DFT results

| Crystal | Symmetry | Case | Functional | V/N [A^3/atom] | observed |
|---|---|---|---|---|---|
| monoclinic indium digermanate | - | uniaxial strain ε = -1.6% along [100] | DFT-PBE | 13 | unstrained In2Ge2O7 (C2/m): volume = 12.73 Å³/atom (300 K, diffraction) |
| CeZrNi4 intermetallic | F-43m, #216 | -3% (001) biaxial strain | DFT-PBEsol | 14 | - |
| Mg5STe4 | R3m, #160 | - | PET-MAD-S 1.6 (machine-learned potential) | 31 | - |
| magnesium cadmium selenide MgCdSe2 | P3m1, #156 | - | RPBE | 29 | - |
| GaIn3Se3S | P3m1, #156 | -2% (0001) biaxial strain | MACE-MPA-0+D3(BJ) (machine-learned potential) | 27 | - |
| FePdAs | P-62m | - | DFT-PBE | 15 | - |
| Mn2Cu3 | I4/mmm | -1% uniaxial strain along [100] | MACE-MPA-0 (machine-learned potential) | 13 | - |
| HfC (hafnium(IV) carbide) | P63mc, #186 | - | DFT-PBEsol | 15 | - |